trigonal CeCaRbCl₆ (#163) | r2SCAN+U | mean atomic volume: 35.1 Å^3/atom
tetragonal CuCo₂Ta (#123) | DFT (r2SCAN) | mean atomic volume: 12.1 Å^3/atom
tetragonal AuTc₂Zr₃ (#123) | DFT (r2SCAN) | mean atomic volume: 18.4 Å^3/atom
orthorhombic AlZn₂La₆ (#71) | DFT (r2SCAN) | mean atomic volume: 30.9 Å^3/atom
rhombohedral Ni₃La (#166) | DFT (r2SCAN) | mean atomic volume: 17.1 Å^3/atom
tetragonal Sn₂Cu₉Y (#127) | DFT (r2SCAN) | mean atomic volume: 14.5 Å^3/atom
FeCo5 (C2/m) | DFT (r2SCAN) | mean atomic volume: 11.1 Å^3/atom
tetragonal GaPt₄Sr₂Ge₃ (#115) | DFT (r2SCAN) | mean atomic volume: 19.7 Å^3/atom
HfPd3 (R-3m) | DFT (r2SCAN) | mean atomic volume: 15.8 Å^3/atom [measured: HfPd3 (P63/mmc): volume 15.57 Å³/atom (diffraction)]
BaLa2FeS5 (I4/mcm) | DFT (r2SCAN) | mean atomic volume: 24.1 Å^3/atom
orthorhombic SnRu₂P (#59) | DFT (r2SCAN) | mean atomic volume: 16.1 Å^3/atom
orthorhombic dizirconium carbide (#62) | DFT (r2SCAN) | mean atomic volume: 17.3 Å^3/atom
monoclinic GaLi₄SbO₆ (#5) | DFT (r2SCAN) | mean atomic volume: 9.2 Å^3/atom
rhombohedral Cu₈Mg₃Sc (#160) | DFT (r2SCAN) | mean atomic volume: 14.2 Å^3/atom
orthorhombic Ga₃Ir₂Ni₃ (#65) | DFT (r2SCAN) | mean atomic volume: 12.7 Å^3/atom
orthorhombic Fe₂Y₆Ge (#71) | DFT (r2SCAN) | mean atomic volume: 25.4 Å^3/atom
Ca3Pt3Ga (Cmcm) | DFT (r2SCAN) | mean atomic volume: 21.9 Å^3/atom
Cs3Mg2HgCl9 (P-3m1) | r2SCAN+rVV10 | mean atomic volume: 26.8 Å^3/atom
HfNb3(PO4)6 (R3) | DFT (r2SCAN) | mean atomic volume: 14.6 Å^3/atom
orthorhombic Lu₂CaS₄ (#62) | DFT (r2SCAN) | mean atomic volume: 22.6 Å^3/atom [measured: volume 22.62 Å³/atom (diffraction)]
orthorhombic Ac₂BrF₅ (#71) | DFT (r2SCAN) | mean atomic volume: 20.0 Å^3/atom
monoclinic ZnBa₈Ge₂ (#12) | DFT (r2SCAN) | mean atomic volume: 43.2 Å^3/atom
triclinic OsLa₆Cs₄Br₁₃ (#2) | r2SCAN+rVV10 | mean atomic volume: 38.5 Å^3/atom
monoclinic AgNa₂SbCl₈ (#10) | r2SCAN+rVV10 | mean atomic volume: 26.3 Å^3/atom
rhombohedral PbZnS₂O₈ (#148) | DFT (r2SCAN) | mean atomic volume: 11.9 Å^3/atom
NbMnGe (I4/mmm) | DFT (r2SCAN) | mean atomic volume: 15.1 Å^3/atom [measured: NbMnGe (P-62m): volume 14.94 Å³/atom (diffraction)]
cubic InCaF₆ (#225) | DFT (r2SCAN) | mean atomic volume: 20.1 Å^3/atom
ScRhSn2 (Cmcm) | DFT (r2SCAN) | mean atomic volume: 20.3 Å^3/atom
NpPuCl5 (P21/m) | r2SCAN+rVV10 | mean atomic volume: 26.4 Å^3/atom
tetragonal Ga₂V₂Ta (#127) | DFT (r2SCAN) | mean atomic volume: 14.9 Å^3/atom
hexagonal Ti₄C₂SbS (#187) | DFT (r2SCAN) | mean atomic volume: 13.7 Å^3/atom
Li2GeAt4 (C2/m) | r2SCAN+rVV10 | mean atomic volume: 33.4 Å^3/atom